DFT results

Compound; Symmetry; System; expt.; Method; Remark; Result
cubic Zn₃MnS₄; Pm-3m, No. 221; -; -; DFT (LDA); -; "ρ 5.174 g/cm^3; mean distance to the closest neighbouring atom 2.478 angstrom; unit-cell edge length a 4.956 angstrom; average distance between Mn and its 6 nearest neighbours 2.478 angstrom; average distance between Zn and its 6 nearest neighbours 2.478 angstrom"
MoSTe; -; two-dimensional (2D) nanosheet; -; DFT (PBEsol); doubtful; E_vac − E_VBM 5.43 eV
orthorhombic Nb₂TaCN₂; Immm, No. 71; (001)-oriented surface, 4.7 Å film; -; DFT (PBEsol); -; near-Fermi-level density of states (DOS, window half-width ≈ 0.2 eV) 0.481 states/eV per atom
tetragonal HfSiS; P4/nmm, No. 129; -; volume = 16.52 Å³/atom (diffraction); DFT (PBEsol); -; average volume per atom 16.3 Å^3/atom
orthorhombic V₂WHfO₈; Pmmm, No. 47; -; -; DFT (PBEsol); -; magnetization M 0.28 Bohr magnetons per atom
rhombohedral AlGaAsSb; R3m, No. 160; neutral point defect As_Ga, under +0.8% of biaxial strain in the (0001) plane (on the ordered crystal's own axes), 28-atom cell, from the pure elements; -; DFT (PBE); doubtful; formation energy 1.29 eV
orthorhombic CrInO₂Cl₂; Pmm2, No. 25; point defect Sn_Cr, 1 in 4; -; rev-vdW-DF2; -; "unit-cell edge length a 3.474 angstrom; cell length b 3.986 angstrom; unit cell dimension c 8.080 angstrom; average distance from the impurity site to the 4 nearest atoms 2.335 angstrom; ΔV_atom/V_atom 5.241 %"
rhombohedral GaInS₂; R3m, No. 160; two-dimensional (2D) nanosheet, 3 layers; -; vdW-DF; doubtful; E_vac − E_CBM 5.05 eV
BiSb3Se3Te3; Pm; sheet, 2 layers; -; PBE+D3(BJ); doubtful; E_vac − E_CBM 4.32 eV
rhombohedral K₂O₆BrCl; R3m, No. 160; -; -; SevenNet-0 (machine-learned potential); -; average volume per atom 18.6 Å^3/atom
tetragonal FeMnVTi; P4mm, No. 99; -; -; SevenNet-l3i5 (machine-learned potential); -; lowest ω_opt(Γ) (< 0 if imaginary) 116.1 1/cm
SrCd2P2; C2/m; -; -; DFT (PBEsol); -; "unit-cell edge length a 7.462 angstrom; cell length b 4.310 angstrom; unit cell dimension c 7.185 angstrom; ρ 5.380 g/cm^3; mean distance to the closest neighbouring atom 2.708 angstrom; average distance between Sr and its 6 nearest neighbours 3.079 angstrom"
Fe2B; I4/mcm; C substituting for B, 25% C; -; DFT (PBE); -; "near-Fermi-level density of states (DOS, window half-width ≈ 0.4 eV) 0.764 states/eV per atom; spin polarization ratio near the Fermi energy -23.98 %; total spin moment per cell 15.58 μ_B; max. atomic spin moment m_s 2.085 μ_B"
monoclinic Cd₂As₃I; C2/c, No. 15; -; a = 8.436, b = 9.594, c = 7.952 Å (diffraction structure refinement, on the paper's own axes); DFT (PBEsol); -; "unit-cell edge length a 8.410 angstrom; cell length b 9.568 angstrom; unit cell dimension c 7.956 angstrom"
tetragonal MoW₃O₁₂; P4mm, No. 99; point defect Ta_W (site 3 of 3), 1 in 6; -; DFT (PBEsol); -; calculated energy separation between the highest filled and lowest empty states 0.000 eV
HfTi3Si4; Pm; As substituting for Si (site 7 of 8), 12.5% As; -; DFT (PBEsol); -; near-Fermi-level density of states (DOS, window half-width ≈ 0.4 eV) 0.408 states/eV per atom
BiSbTe3; -; Sn substituting for Bi in a sheet, 1 in 4; -; DFT (PBE); doubtful: the moment doesn't fit the electron count, so bands are partly filled on this k-mesh; "total spin moment per cell 0.777 μ_B; max. atomic spin moment m_s 0.098 μ_B"
tetragonal PdSi (palladium monosilicide); P4/nmm, No. 129; (110)-oriented surface, 9.6 Å film; -; DFT (PBE); doubtful; near-Fermi-level density of states (DOS, window half-width ≈ 0.2 eV) 0.235 states/eV per atom
hexagonal CrWSe₄; P-6m2, No. 187; neutral point defect V_Se (next to 3 Cr), 24-atom cell; -; DFT (r2SCAN); doubtful: the moment doesn't fit the electron count, so bands are partly filled on this k-mesh; "total spin moment per cell 8.489 μ_B; max. atomic spin moment m_s 2.820 μ_B"
monoclinic Al₃CuTi₂; Cm, No. 8; (010)-oriented surface, 3.8 Å film; -; DFT (r2SCAN); -; near-Fermi-level density of states (DOS, window half-width ≈ 0.2 eV) 1.013 states/eV per atom
trigonal AlInCu₂O₄; P-3m1, No. 164; (11-20)-oriented surface, 4.6 Å film; -; PBE+D3; -; E_vac − E_VBM 4.44 eV
trigonal Ga₃InSe₄; P3m1, No. 156; point defect Al_In, 1 in 4; -; LAK; doubtful: it includes the strain energy of another functional's geometry; substitutional energy -0.47 eV
BiSbI6; R3; sheet, 3 layers; -; PBE+D3(BJ); -; "mean distance to the closest neighbouring atom 3.042 angstrom; thickness t measured between outermost atomic centres 17.34 angstrom; mean interlayer d-spacing 6.871 angstrom"
orthorhombic AlBN₂; Pmc2₁, No. 26; -; -; GLLB-SC; -; calculated minimum direct band gap 6.973 eV